Q: What does DFT (r2SCAN) give for a (101)-oriented La2YSb2 surface (P4/mbm, no. 127) (7.7-Å-thick slab) (remark: doubtful: it includes the strain energy of another functional's geometry)?
A: The surface energy is 1.15 J/m².

Q: What does DFT (r2SCAN) give for La6AsP2Te3 (P-1)?
A: The density of states within about 0.4 eV of the Fermi level is 0.411 states/eV per atom.

Task: estimate the DFT-PBEsol result for a film with its surfaces parallel to the (001) planes of Au5Ag6Ga (t_film ≈ 12 Å, surface ∥ parent {110}_tet, Cd replacing the outermost Ag).
Answer: calculated band gap 0.00 eV

Q: What does r2SCAN+D3(BJ) give for Hf3Te2 (I4/mmm, no. 139)?
A: The lattice constant a is 3.681 Å and the lattice constant c is 18.19 Å.
Experimentally, it has a = 3.684, c = 17.901 Å (cell quoted from ICSD entry 75936).

Q: What does DFT (r2SCAN) give for the point defect Al_Ga in SrZn3Ga (I4mm, no. 107) (1 out of 5)?
A: The density of states within about 0.4 eV of the Fermi level is 0.416 states/eV per atom.

Q: What does DFT (r2SCAN) give for SrAl2S4 (Cccm)?
A: The formation energy is -1.71 eV per atom.

Task: estimate the DFT (r2SCAN) result for Y substituting for Te in α-TeO2 (P41212) (1 in 8).
Answer: substitution energy -6.06 eV

Q: What does PBEsol+DMFT give for a (11-20)-oriented Mn4GaC2As surface (P-6m2, no. 187) (5.8-Å-thick slab)?
A: The largest lasting moment of a d shell in the paramagnet is 2.427 μB and the largest instantaneous moment of a d shell is 2.887 μB.

Task: estimate the hybrid DFT (HSE06) result for a (11-20)-oriented LiMgH3 surface (R-3, no. 148) (5.0-Å-thick slab).
Answer: calculated smallest direct gap 3.979 eV

Q: What does optPBE-vdW give for Pd substituting for In in InN (F-43m) (1 in 16)?
A: The net spin moment of the cell is 2.924 μB and the largest spin moment on one atom is 1.173 μB.

Task: estimate the DFT (LDA) result for a nanosheet of In2S2Se (R-3m, no. 166) (thickness of 2 layers) (remark: doubtful: the cells may differ in a second way, such as a distortion that only some of them made, so their differences needn't come from the stated change).
Answer: ionization potential 6.38 eV

Q: What does MACE-MPA-0 (machine-learned potential) give for Mg2AgPd3Al4 (P1)?
A: The formation energy is -0.51 eV per atom.

Q: What does vdW-DF2 give for a (110)-oriented MgW4Ir5 surface (P4/mmm, no. 123) (3.9-Å-thick slab)?
A: The density of states within about 0.2 eV of the Fermi level is 0.887 states/eV per atom.

Q: What does DFT-PBEsol give for Y3BiMo4N12 (C2, no. 5)?
A: The volume is 14.6 Å³ per atom.

Task: estimate the DFT-PBEsol result for a (110)-oriented HfAlC2 surface (P4/mmm, no. 123) (13.5-Å-thick slab).
Answer: work function 4.31 eV

Q: What does DFT (r2SCAN) give for the point defect P_Se in Y4TeSe2 (R-3m, no. 166) (25% P substitution)?
A: The density of states within about 0.4 eV of the Fermi level is 0.588 states/eV per atom.

Q: What does SCAN+rVV10 give for MoB (Pnma, no. 62)?
A: The density of states within about 0.4 eV of the Fermi level is 0.490 states/eV per atom.

Q: What does DFT (r2SCAN) give for a neutral Mn-on-Zn antisite in MnFe2ZnN (P4/mmm) (30-atom cell, from the pure elements)?
A: The formation energy is 0.26 eV.

Task: estimate the hybrid DFT (HSE06) result for the (100) surface of Pt2GeBi (Pbcm) (7.8 Å film) (remark: doubtful: it includes the strain energy of another functional's geometry).
Answer: surface energy 0.46 J/m²

Q: What does DFT (r2SCAN) give for a (010)-oriented B19′ TiPd surface (6.8-Å-thick slab)?
A: The mean distance to the nearest neighbour is 2.652 Å, the distance between the film's outermost nuclei is 4.522 Å and the shortest distance between two atoms is 2.622 Å.

Q: What does DFT (r2SCAN) give for a (10-10)-oriented CaPt2 surface (P63/mmc, no. 194) (13.9-Å-thick slab)?
A: The calculated band gap is 0.00 eV.

Q: What does hybrid DFT (HSE06) give for a (11-20)-oriented PdAu3Sn6 surface (P3m1, no. 156) (4.5-Å-thick slab)?
A: The calculated band gap is 0.00 eV.

Task: estimate the DFT-PBEsol result for the neutral point defect v_Ir (site 2 of 3) in La4Ir3Cu (Pmm2, no. 25) (32-atom simulation cell).
Answer: density of states within about 0.4 eV of the Fermi level 0.625 states/eV per atom

Q: What does hybrid DFT (HSE06) give for a neutral Al interstitial in MgAl4O7 (C2/c) (48-atom cell)?
A: The calculated widest gap near the Fermi level is 2.307 eV, the calculated gap between filled and empty levels is 1.500 eV, the net spin moment of the cell is 1 μB and the largest spin moment on one atom is 0.090 μB.